DFT results

r2SCAN+rVV10 predicts that TaIrSi (space group F4̄3m) has a heat of formation of -0.81 eV per atom. r2SCAN, from the Fermi surface predicts that α-MoB2 (space group P6/mmm) has a mean plasma energy ħω_p of 8.46 eV. r2SCAN+U predicts that LiNbO3-type manganese titanate has a calculated E_gap of 2.42 eV. r2SCAN meta-GGA gives Ba₃Hf₂O₇ (space group I4/mmm) a calculated E_gap of 4.19 eV. HSE06 with spin-orbit coupling where it matters, at 300 K predicts that rhombohedral germanium selenide (space group R3m) has a hole density-of-states effective mass (HSE06) of 1.39 m0. r2SCAN meta-GGA predicts that RuVO4 (space group Cmmm) has a magnetic moment of 0.15 μB/atom. r2SCAN meta-GGA predicts that the (010) surface of Ba2TiO4 (space group P21/c) has an E_surf of 0.67 J/m². r2SCAN meta-GGA predicts that Sc₄ON₃ (space group Pm3̄m) has a cell volume per atom of 11.2 Å³/atom. r2SCAN meta-GGA predicts that NaAgAl3Si (space group P4/nmm) has a theoretical density of 3.39 g/cm³, an energy relative to competing phases of 16 meV/atom, a cohesive energy (E_coh) of 3.30 eV per atom and a density of states at the Fermi energy of 0.17 per eV per atom. r2SCAN+rVV10 predicts that Sc3Pd7Au2 (space group Cmmm) has a bulk modulus B0 of 169 GPa. HSE06 hybrid DFT predicts that Cd₂SbAs₃ (space group C2) has a calculated E_gap of 0.76 eV. HSE06 hybrid DFT predicts that Tl₂ZnSiTe₄ (space group I4̄2m) has a calculated E_gap of 1.00 eV. r2SCAN meta-GGA gives Ru₃OsGa₄Al₄ (space group P4mm) a heat of formation of -0.54 eV per atom. r2SCAN meta-GGA gives BaRuIrB₂ (space group I4̄m2) a cell volume per atom of 18.0 Å³/atom. r2SCAN meta-GGA gives chalcopyrite CaGeN₂ a max. k_t² of 9.5 %, a maximum longitudinal piezoelectric coefficient d33 of 46.2 pC/N, an e33,max of 1.72 C/m2, a max. clamped-film piezoelectric constant e31,f of 4.24 C/m2, a g33,max of 180.0 mV m/N and a (e31,f²/ε)_max of 96.4 GPa. isotropic Eliashberg theory in r2SCAN predicts that Ag₃Ga₂Al₄ (space group P3̄m1) (spin-orbit: if heavy) has a superconducting critical temperature Tc from the isotropic Eliashberg equations of 0.6 K. r2SCAN meta-GGA gives NaCuIn2Te4 (space group I-42m) a theoretical density of 5.06 g/cm³, an energy relative to competing phases of 40 meV/atom and a cohesive energy (E_coh) of 2.88 eV per atom. r2SCAN meta-GGA gives Ba6V4SeS15 (space group R3m) a cell volume per atom of 26.5 Å³/atom. r2SCAN+rVV10 predicts that InBi₃ (space group P3̄m1) has an elastic shear modulus of 14 GPa and a Young's modulus E of 36 GPa. GGA-PBEsol predicts that Ti₃B₂C₂ (space group R3̄m) has an intrinsic resistivity at 300 K of 7.9 micro-ohm cm. Measurements on BaMoO4 (I41/a) find a density of 4.975 g/cm³ (scheelite). r2SCAN+U gives scheelite-type BaMoO4 (space group I41/a) a theoretical density of 4.91 g/cm³ and an energy relative to competing phases of -113 meV/atom. r2SCAN meta-GGA gives the (0001) surface of Ca3N2 (space group R-3c) an E_surf of 0.86 J/m². r2SCAN+rVV10 gives Sr₂IrAl (space group R3m) a theoretical density of 5.02 g/cm³, an energy relative to competing phases of 58 meV/atom, a cohesive energy (E_coh) of 4.26 eV per atom and a density of states at the Fermi energy of 0.62 per eV per atom. r2SCAN meta-GGA predicts that the (001) surface of KTiAs (space group P4/nmm) has a work function of 2.37 eV. rev-vdW-DF2 gives (NO)(SO₂)(BF₄) (space group P1̄) a cell volume per atom of 15.5 Å³/atom. r2SCAN meta-GGA gives Ag2Hg2GaAsSe6 (space group Cm) a cell volume per atom of 26.2 Å³/atom. r2SCANh gives Ag₆Cd₃Sb₄Se₉S₃ (space group R3) a calculated E_gap of 1.56 eV. r2SCAN+rVV10 gives the (100) surface of Cd₅P₂I₄ (space group Pm) an E_surf of 0.17 J/m². Measurements on BaBiO3 (C2/m) find a thermal conductivity of 1.6 W/(m K) (295 K). Boltzmann equation in r2SCAN predicts that low-temperature monoclinic barium bismuthate (space group P2₁/c) (temperature: 300) has an average lattice thermal conductivity at 300 K from the Boltzmann transport equation with r2SCAN of 1.12 W m⁻¹ K⁻¹, a lowest directional κL at 300 K (r2SCAN, phonon BTE) of 1.02 W m⁻¹ K⁻¹, a ratio of κL in the most conductive direction to that in the least conductive at 300 K (Boltzmann transport, r²SCAN) of 1.20, a mean fractional phonon linewidth at T = 300 K from r²SCAN Boltzmann transport calculations of 7.63 % and a ratio of coherence conductivity κc to total lattice thermal conductivity κL at 300 K (BTE with the r2SCAN functional) of 44.92 %. r2SCAN+rVV10 predicts that the (101̄1) surface of HgIn (space group R3̄m) has a work function of 4.06 eV. r2SCAN meta-GGA predicts that the (001) surface of Rb₂WO₃(SeO₃) (space group Pnma) (remark: may be polar) has an E_surf of 0.91 J/m². r2SCAN+rVV10 predicts that CdSn₂I₆ (space group C2/m) has a magnetic moment of 0.00 μB/atom.